First-principles data

HfSn3Se8 (I-42m) (+0.75% biaxial strain in the (001) plane) was studied in PBEsol, where its unit-cell edge length a equals 6.442 Å, its cell parameter along the c axis equals 14.53 Å, its mass per unit volume equals 6.425 g/cm³, its mean nearest-neighbour (NN) spacing equals 2.650 Å, its minimum first-shell distance around Se equals 2.600 Å and its largest Se–ligand distance in the first coordination shell equals 3.119 Å.
Within LDA, MoWNi (P3m1) (remark: doubtful: it includes the strain energy of another functional's geometry) is found to have a formation energy from the elements of 0.28 eV atom⁻¹.
ZnTiRh2 (Fm-3m) was studied in PBE (remark: doubtful), where its near-Fermi-level density of states (DOS, window half-width ≈ 0.2 eV) equals 0.162 states/eV per atom.
ScBiO2Te (I4mm) (-1% biaxial strain in the (110) plane) was studied in PBEsol (remark: without LO-TO splitting), where its ω<sub>max</sub>(Γ) equals 491 cm-1.
3C-SiC (F-43m) (+1.5% biaxial strain in the (001) plane) was studied in PBEsol+D3 (remark: without LO-TO splitting), where its ω<sub>max</sub>(Γ) equals 797 cm-1. In experiments on unstrained SiC (3C (zinc blende), F-43m), the highest zone-centre phonon is 797.5 cm⁻¹ (292 K, FTIR reflectance).
MgInAlO<sub>4</sub> (R3m) (at 4.5 GPa) was studied in RPBE, where its CBM effective mass equals 0.33 m0.
Cs<sub>2</sub>AgYCl<sub>6</sub> (Fm-3m) (+4.5% uniaxial strain along [001]) was studied in HSE06@PBE, where its calculated smallest valence-to-conduction band gap at the same k-point equals 5.746 eV.
Rb2PdC2 (P-3m1) (-0.75% biaxial strain in the (0001) plane) was studied in PBE, where its cell volume per atom equals 26.9 Å³/atom. In the lab, unstrained Rb2PdC2 (P-3m1) shows a volume of 26.30 Å³/atom (diffraction).
TiVSi<sub>2</sub> (Cmmm) was studied in RPBE, where its cell volume per atom equals 14.1 Å³/atom.
Ta<sub>2</sub>WMo<sub>3</sub> (Amm2) was studied in PW91, where its near-Fermi-level density of states (DOS, window half-width ≈ 0.2 eV) equals 0.510 states/eV per atom.
spherocobaltite (CoCO<sub>3</sub>) was studied in PBE, where its maximum local spin moment equals 2.500 μB.
A free-standing 2D crystal of PtS<sub>2</sub> was studied in WC, where its electron affinity (EA) equals 4.69 eV.